Computed values

Within HSE06, MnSiF₆ (space group P2₁/c) is found to have a sizes of the largest moments within atomic spheres (Mn) of 4.31 μB.
MgGa₂V₃O₈ (space group C2/m) was studied in HSE06, where its sizes of the largest moments within atomic spheres (V) equals 1.84 μB.
Within HSE06, FeAlF₆ (space group P3̄1c) is found to have a sizes of the largest moments within atomic spheres (Fe) of 4.16 μB.
Within HSE06, ScCrO₃ (space group P2₁3) is found to have a sizes of the largest moments within atomic spheres (Cr) of 2.46 μB. Experiment gives ScCrO3 (Pnma) an ordered moment of 2.7 μB (for Cr, at 1.5 K, by neutron diffraction, on a powder).